Simulation summary

Ca2Cu3Ge [P63/mmc], (10-10) surface, 9.2 Å film by r2SCAN -> surface energy per unit area 0.86 J m⁻²
Cu2GeS3 [Cm] by r2SCAN -> unit-cell parameter a 6.469 Å, lattice parameter b 11.10 Å, unit-cell parameter c 3.748 Å, D<sub>calc</sub> 4.477 g/cm³, ⟨d<sub>NN</sub>⟩ 2.246 Å, mean nearest-neighbour (NN) distance of copper for a coordination number of 4 2.282 Å; vs expt.: Cu2GeS3 (diamond type): density = 4.36 g/cm³
Rh<sub>4</sub>SiP [#166], Sb<sub>P</sub> center, 1/4 substitution by r2SCAN+D3(BJ)-ATM -> average DOS within approximately ±0.4 eV of the Fermi level 0.513 states/eV per atom
intermetallic Ti<sub>3</sub>Mo<sub>2</sub> [#166] by MACE-MPA-0 (machine-learned potential) -> formation energy per atom -0.11 eV atom⁻¹
intermetallic MgZn<sub>2</sub>Al<sub>2</sub>(100) slab [#139], film 9.7 angstroms in thickness by HSEsol -> calculated electronic band gap 0.00 eV
BaCa<sub>2</sub>Br<sub>6</sub> (barium calcium bromide) [#162], (11-20) slab, film 11.0 angstroms in thickness by HSE06 -> IP 7.78 eV
intermetallic HfTi<sub>2</sub>Ga<sub>2</sub> [#127] by SG4 -> calculated electronic band gap 0.00 eV
Ba2BiTaO6 [R-3], Sr substituting for Ba, 1 in 8 by r2SCAN -> calculated largest gap near E<sub>F</sub> 3.063 eV, calculated energy gap between occupied and unoccupied states 3.063 eV; vs expt.: Ba2BiTaO6 (R-3): band gap = 3.2 eV (film, 40 nm, optical absorption)